formula, symmetry, case, method, remark, result, experiment
MgCd2Sc6Al3, C2/m, -, DFT-HSE06, -, average DOS within approximately ±0.4 eV of the Fermi level 0.505 states/eV per atom, -
monoclinic SrBiO3, -, "+3% biaxial strain in the (010) plane, other dimensions held", DFT-r2SCAN, -, calculated min. direct gap 1.308 eV, -
KLiZn3O4, Cm, +1.5% biaxial strain in the (001) plane, DFT-r2SCAN, -, average volume per atom 12 Å³ per atom, -
Zr2WTi2C5, R-3m, -, DFT-PBEsol, -, average volume per atom 11 Å³ per atom, -
Ge2Pb7C3, Cm, -, DFT-r2SCAN, -, mean first-shell distance at the Pb site 2.742 Å, -
C5H8F4N2O, C2/c, -, HSE06+BSE, -, binding energy of the first direct exciton 3.219 eV; refractive index at 589 nm including excitonic effects 1.614, -
K2CAs2, I4/mmm, -, DFT-r2SCAN, doubtful: it relaxed to a cell whose proportions differ from the given one's by over 8%, strong-absorption edge at α = 10 × 10⁴ cm⁻¹ 1.811 eV; spectral reflectance at 589 nm 29.20 %; refractive index n (λ = 589 nm) 2.738; k (589 nm) 1.223; refractive index n (λ = 193 nm) 1.579; k (193 nm) 0.961, -
Ru6AlSi, P4/mmm, -, PET-OMat-S (machine-learned potential), -, bulk modulus K 231 GPa, -
Mo2C, Pbcn, -, DFT-r2SCAN, -, lattice parameter a 4.719 Å; unit-cell edge length b 6.059 Å; cell parameter along the c axis 5.210 Å; density 9.091 g/cm^3; mean nearest-neighbour distance 2.093 Å; minimum first-shell distance around C 2.093 Å, "a = 4.737, b = 6.032, c = 5.202 Å (powder XRD, on the paper's own axes), density = 8.9 g/cm³ (α)"
mercury sulfide, P3m1, -, DFT (LDA), -, calculated E_gap 0.0 eV, HgS (α (trigonal)): band gap = 2.0 eV
In5N2As3, Imm2, -, PET-OMat-S (machine-learned potential), -, average volume per atom 23 Å³ per atom, -
FePSe4, C2/m, -, r2SCAN+rVV10, -, average DOS within approximately ±0.2 eV of the Fermi level 0.081 states/eV per atom; DOS spin polarization near E_F -17.30 %; highest spin moment of any atom 1.257 μB, -
PdCoAuIn, Pmmm, -, vdW-DF-cx, -, calculated E_gap 0.0 eV, -
TaMo2C2, R-3m, -, PBEsol+DMFT, -, highest long-lived on-site d-electron moment in the paramagnetic (PM) phase 0.103 μB; largest instantaneous d-shell magnetic moment 1.759 μB; mass enhancement m*/m 1.104, -
uranium antimonide, P6_3/mmc, started as NiAs type, DFT-PBEsol, -, bulk modulus K 72 GPa, "USb (6-coordinated, Fm-3m): bulk modulus = 62 GPa"
In2S2Te, R3m, -2.25% uniaxial strain along [0001], rev-vdW-DF2, -, average volume per atom 25 Å³ per atom, -